formula, symmetry, system, expt., method, result
CsCl-type PbLi, -, -, -, PET-OMAD-S (machine-learned potential), Voigt–Reuss–Hill shear modulus 13.03 GPa; isotropic Young's modulus in the Voigt–Reuss–Hill (VRH) scheme 34.64 GPa; C11 50.46 GPa; C12 25.38 GPa; C44 13.37 GPa; Poisson's ratio νH in the Hill approximation 0.329
MoSiAs, P4/nmm, -, -, PET-MAD-S 1.6 (machine-learned potential), Voigt–Reuss–Hill shear modulus 104.4 GPa; isotropic Young's modulus in the Voigt–Reuss–Hill (VRH) scheme 257.5 GPa; C11 248.8 GPa; C12 156.8 GPa; C13 81.68 GPa; C33 309.5 GPa
PtRhIr2, I4/mmm, -, -, SevenNet-l3i5 (machine-learned potential), Voigt–Reuss–Hill shear modulus 97.47 GPa; isotropic Young's modulus in the Voigt–Reuss–Hill (VRH) scheme 263.8 GPa; C11 375.6 GPa; C12 264.6 GPa; C13 253.6 GPa; C33 397.1 GPa
InN, -, at 15 GPa, "InN (P63mc): C11 = 225 GPa (film, grazing-incidence inelastic x-ray scattering), C13 = 108 GPa (film, grazing-incidence inelastic x-ray scattering), C33 = 265 GPa (film, grazing-incidence inelastic x-ray scattering); InN (wurtzite, P63mc) at ambient pressure: C12 = 104 GPa (300 K)", PBEsol, Voigt–Reuss–Hill shear modulus 45.55 GPa; isotropic Young's modulus in the Voigt–Reuss–Hill (VRH) scheme 127.1 GPa; C11 269.1 GPa; C12 180.9 GPa; C13 160.2 GPa; C33 270.1 GPa
defect chalcopyrite Al2HgSe4, I-4, -, -, PBEsol, Voigt–Reuss–Hill shear modulus 20.21 GPa; isotropic Young's modulus in the Voigt–Reuss–Hill (VRH) scheme 51.20 GPa; C11 53.24 GPa; C12 23.81 GPa; C13 30.66 GPa
nickeline (NiAs), P63/mmc, at 8 GPa, -, PET-OMAD-S (machine-learned potential), Voigt–Reuss–Hill shear modulus 49.19 GPa; isotropic Young's modulus in the Voigt–Reuss–Hill (VRH) scheme 135.2 GPa; C11 229.3 GPa; C12 165.1 GPa; C13 142.1 GPa; C33 261.6 GPa
Na, Im-3m, -, "shear modulus = 2.53 GPa, Young's modulus = 3.9 GPa (polycrystal, 295 K, nanoindentation), C11 = 7 GPa (single crystal, 300 K), C12 = 6.3 GPa, C44 = 4.2 GPa (300 K), Poisson's ratio = 0.342 (bcc)", PET-OMAD-S (machine-learned potential), Voigt–Reuss–Hill shear modulus 2.15 GPa; isotropic Young's modulus in the Voigt–Reuss–Hill (VRH) scheme 5.93 GPa; C11 8.31 GPa; C12 7.85 GPa; C44 6.13 GPa; Poisson's ratio νH in the Hill approximation 0.377
ScB2C2, P4/mbm, -, -, PET-OMAD-S (machine-learned potential), Voigt–Reuss–Hill shear modulus 117.9 GPa; isotropic Young's modulus in the Voigt–Reuss–Hill (VRH) scheme 292.9 GPa; C11 558.9 GPa; C12 264.1 GPa; C13 27.82 GPa; C33 225.9 GPa
chalcopyrite AgAlS2, I-42d, -, -, PET-OMAD-S (machine-learned potential), Voigt–Reuss–Hill shear modulus 18.53 GPa; isotropic Young's modulus in the Voigt–Reuss–Hill (VRH) scheme 51.17 GPa; C11 90.09 GPa; C12 65.94 GPa; C13 61.65 GPa; C33 84.57 GPa
ZnMgS2, P-4m2, -, -, LDA, "Voigt–Reuss–Hill shear modulus 25.48 GPa; isotropic Young's modulus in the Voigt–Reuss–Hill (VRH) scheme 68.47 GPa; mixing enthalpy with respect to F-43m ZnS and F-43m MgS 17.14 meV atom⁻¹; Poisson's ratio νH in the Hill approximation 0.344; speed of sound (longitudinal, polycrystalline) 5.807 km/s; polycrystalline shear wave velocity 2.834 km/s"
AlInScN3, P3m1, -, -, LDA, Voigt–Reuss–Hill shear modulus 136.3 GPa; isotropic Young's modulus in the Voigt–Reuss–Hill (VRH) scheme 341.2 GPa; C11 434.0 GPa; C12 143.2 GPa; C13 110.5 GPa
Al4RhNi3, Im-3m, -, -, PET-OMAD-S (machine-learned potential), Voigt–Reuss–Hill shear modulus 48.29 GPa; isotropic Young's modulus in the Voigt–Reuss–Hill (VRH) scheme 132.1 GPa; frequency of the highest optical mode at Γ in the computed cell 373.6 cm-1; mixing enthalpy with respect to Pm-3m NiAl and Pm-3m RhAl 24.04 meV atom⁻¹; Poisson's ratio νH in the Hill approximation 0.367
WC-type MoP, -, at 6 GPa, -, PET-OMAD-S (machine-learned potential), Voigt–Reuss–Hill shear modulus 123.2 GPa; isotropic Young's modulus in the Voigt–Reuss–Hill (VRH) scheme 316.8 GPa; C11 338.4 GPa; C12 149.9 GPa; C13 208.4 GPa; C33 469.6 GPa
SnSi3, Fmm2, -, -, PBEsol, "Voigt–Reuss–Hill shear modulus 34.39 GPa; isotropic Young's modulus in the Voigt–Reuss–Hill (VRH) scheme 88.53 GPa; Poisson's ratio νH in the Hill approximation 0.287; estimated Vickers hardness (empirical correlation) 5.194 GPa; speed of sound (longitudinal, polycrystalline) 5.785 km/s; polycrystalline shear wave velocity 3.163 km/s"
hexagonal-diamond Ge, P63/mmc, at 6 GPa, "Ge (Fd-3m) at ambient pressure: shear modulus = 54.8 GPa, Young's modulus = 138 GPa", PET-OMAD-S (machine-learned potential), Voigt–Reuss–Hill shear modulus 44.53 GPa; isotropic Young's modulus in the Voigt–Reuss–Hill (VRH) scheme 114.7 GPa; C11 153.3 GPa; C12 62.20 GPa; C13 51.08 GPa; C33 175.8 GPa
MoSi2-type Al2Os, -, -, -, PET-OMAD-S (machine-learned potential), Voigt–Reuss–Hill shear modulus 118.8 GPa; isotropic Young's modulus in the Voigt–Reuss–Hill (VRH) scheme 293.8 GPa; C11 286.2 GPa; C12 147.2 GPa; C13 125.5 GPa; C33 304.7 GPa